| Formula | Symmetry | Case | experiment | Method | Remark | Calculated electronic band gap [eV] |
|---|---|---|---|---|---|---|
| orthorhombic indium(I) chloride (InCl) | Cmcm | (001) surface plane, d<sub>slab</sub> = 6.8 Å | - | HSE06@PBE | - | 2.70 |
| cotunnite (PbCl2) | Pnma | (100) surface, 11.3 Å film | bulk PbCl2 (orthorhombic, Pnma): band gap 4.88 eV (298 K) | optB86b-vdW | - | 2.82 |
| (11-20)-oriented trigonal Mg<sub>3</sub>O<sub>2</sub>Se surface | P-3m1 | d<sub>slab</sub> = 9.9 Å | - | HSEsol | - | 0.62 |
| orthorhombic germanium diselenide (GeSe<sub>2</sub>) | Fdd2 | (010) surface plane, d<sub>slab</sub> = 16.1 Å | bulk GeSe2 (amorphous): optical gap 2.25 eV | DFT (r2SCAN) | - | 1.36 |
| trigonal H<sub>2</sub>FeO<sub>2</sub> | P-3m1 | - | - | hybrid DFT (HSE06) | - | 2.53 |
| orthorhombic ScInAl<sub>2</sub>N<sub>4</sub> (scandium indium aluminum nitride) | Imma | - | - | DFT (r2SCAN) | - | 2.32 |
| monoclinic GeSi<sub>3</sub>O<sub>8</sub> | C2 | - | - | HSE06@PBE | - | 6.74 |
| orthorhombic Ge<sub>2</sub>PBr | Pmn2<sub>1</sub> | - | - | HSE06@PBE | - | 1.52 |
| Na2MgPb | P63/mmc | (10-10) surface, 4.5 Å film | bulk Na2MgPb (P63/mmc): band gap 0 eV (metallic, no gap) | HSE06+D3(BJ) | - | 0.48 |
| tetragonal hafnium silicate (HfSiO<sub>4</sub>) | P-42<sub>1</sub>m | (100) surface plane, d<sub>slab</sub> = 4.5 Å | bulk HfSiO4 (amorphous): band gap 6.0 eV | DFT-PBEsol | - | 4.83 |
| rhombohedral Ge<sub>4</sub>SnSiN<sub>8</sub> | R3m | - | - | HSE06@PBE | - | 2.73 |
| NiSi2 | Fm-3m | (111) surface, 9.4 Å film | - | AM05 | - | 0.00 |
| cubic NaBaGa<sub>3</sub>P<sub>4</sub> (sodium barium gallium phosphide) | P-43m | - | - | DFT-PBE | - | 0.00 |
| InBP<sub>2</sub> | - | thin (11-20)-oriented layer, slab thickness of about 7 Å, indexed in the ordered cell, P atoms nearest the surface replaced with Sb | - | hybrid DFT (HSE06) | - | 0.97 |
| monoclinic titanium orthosilicate (TiSiO<sub>4</sub>) | C2 | - | - | hybrid DFT (HSE06) | - | 5.46 |
| monoclinic BaC<sub>2</sub>N<sub>2</sub>S<sub>2</sub> | C2/c | - | - | SCAN | - | 4.29 |
| sinoite (disilicon dinitride oxide) | - | (010) surface plane, d<sub>slab</sub> = 8.3 Å | - | DFT-PBE | - | 3.02 |
| (001)-oriented alpha-molybdenum disilicide surface | I4/mmm | d<sub>slab</sub> = 15.6 Å | - | rVV10 | - | 0.00 |
| orthorhombic silicon diselenide (SiSe<sub>2</sub>) | Fdd2 | - | SiSe2 (phase not stated): band gap 2.4 eV | HSE06@PBE | - | 3.15 |
| (100)-oriented orthorhombic GeSc<sub>2</sub>Se<sub>2</sub>Te<sub>2</sub> surface | Imm2 | d<sub>slab</sub> = 8.4 Å | - | optB88-vdW | - | 0.64 |
| 2H-WSe2 | P63/mmc | - | band gap 1.2 eV (2H, bulk, indirect) | SCAN | - | 1.14 |
| RuNiSi2 | - | (110) film, about 8 Å thick, with V for the outermost Ru | - | DFT (LDA) | - | 0.00 |
| trigonal CaH<sub>2</sub>O<sub>2</sub> | P-3m1 | - | - | r²SCAN+D3(BJ) | - | 4.97 |
| trigonal In<sub>3</sub>Al<sub>2</sub>GaN<sub>6</sub> (indium aluminum gallium nitride) | P31m | - | - | r²SCANh | - | 1.98 |
| (110)-oriented zinc-blende gallium nitride surface | F-43m | d<sub>slab</sub> = 6.4 Å | bulk GaN (zincblende, F-43m): band gap 3.3 eV (0 K, direct) | HSE06@PBE | - | 2.80 |
| (001)-oriented monoclinic SnGeSi surface | C2/m | 5.3 Å thick hydrogen-passivated film | - | hybrid DFT (HSE06) | - | 2.05 |
| hexagonal InScO<sub>3</sub> (indium scandium oxide) | P6<sub>3</sub>/mmc | (10-10) surface plane, d<sub>slab</sub> = 12.0 Å | - | DFT (LDA) | - | 1.26 |
| monoclinic MoCrO<sub>5</sub>S | Pm | 2D sheet, 1-layer slab | - | HSEsol | doubtful | 2.39 |
| hexagonal In<sub>2</sub>SeS | P6<sub>3</sub>mc | 2D sheet, 2 ML | - | PBE+D3(BJ) | - | 1.19 |
| rhombohedral Ni<sub>2</sub>Cu<sub>3</sub> intermetallic | R-3m | (10-11) surface plane, d<sub>slab</sub> = 8.6 Å | - | DFT (r2SCAN) | - | 0.00 |
| BaAl2Si2 | Pnma | (010) surface, 4.3 Å film | - | DFT-PBE | - | 0.44 |
| monoclinic ScInN<sub>2</sub> (scandium indium nitride) | Cm | - | - | MS2 | - | 1.80 |